DFT results

GaSb was studied in PET-MAD-S 1.6 (machine-learned potential), where its estimated Vickers hardness (empirical correlation) equals 4.338 GPa, its v$_L$ (polycrystal) equals 3.976 km s⁻¹, its polycrystalline transverse sound velocity equals 2.286 km s⁻¹ and its θ$_D$ from elastic constants equals 246.2 K. Measurements on GaSb (F-43m) find a Knoop hardness of 448 kgf/mm² (single crystal), a longitudinal speed of sound of 4.3 km/s, a transverse speed of sound of 2.52 km/s and a Debye temperature of 274 K (zincblende, 200 K, calorimetric).

Ge was studied in PBEsol, where its estimated Vickers hardness (empirical correlation) equals 7.205 GPa, its v$_L$ (polycrystal) equals 4.976 km s⁻¹, its polycrystalline transverse sound velocity equals 3.006 km s⁻¹ and its θ$_D$ from elastic constants equals 348.7 K. As measured, Ge (Fd-3m) has a Knoop hardness of 7.65 GPa, a longitudinal speed of sound of 5400 m/s (low frequency), a transverse speed of sound of 3.18 km/s (298 K, quasi-isotropic) and a Debye temperature of 360 K (approximate value).

Within PBE, InSb is found to have an estimated Vickers hardness (empirical correlation) of 2.955 GPa, a v$_L$ (polycrystal) of 3.420 km s⁻¹, a polycrystalline transverse sound velocity of 1.899 km s⁻¹ and a θ$_D$ from elastic constants of 190.4 K. In the lab, InSb (F-43m) shows a Vickers hardness of 220 kgf/mm² (sphalerite, square pyramid, H50), a longitudinal speed of sound of 3.66 km/s (298 K), a transverse speed of sound of 1.91 km/s (293 K) and a Debye temperature of 205 K.

GaAs was studied in PBE, where its estimated Vickers hardness (empirical correlation) equals 5.989 GPa, its v$_L$ (polycrystal) equals 4.795 km s⁻¹, its polycrystalline transverse sound velocity equals 2.815 km s⁻¹ and its θ$_D$ from elastic constants equals 322.1 K. Measurements on GaAs (F-43m) find a Knoop hardness of 7.35 GPa (Knoop microindentation), a longitudinal speed of sound of 5.2 km/s (cubic), a transverse speed of sound of 3.35 km/s (single crystal, 300 K, piezoelectrically active shear mode) and a Debye temperature of 340 K (zincblende).

Within SevenNet-0 (machine-learned potential), Si is found to have an estimated Vickers hardness (empirical correlation) of 7.720 GPa, a v$_L$ (polycrystal) of 8.524 km s⁻¹, a polycrystalline transverse sound velocity of 4.727 km s⁻¹ and a θ$_D$ from elastic constants of 573.9 K. In the lab, it shows a Knoop hardness of 1150 kgf/mm², or 11.28 GPa (diamond, 300 K), a longitudinal speed of sound of 8.929 km/s (298 K, quasi-isotropic), a transverse speed of sound of 5.84 km/s and a Debye temperature of 645 K (diamond, 300 K).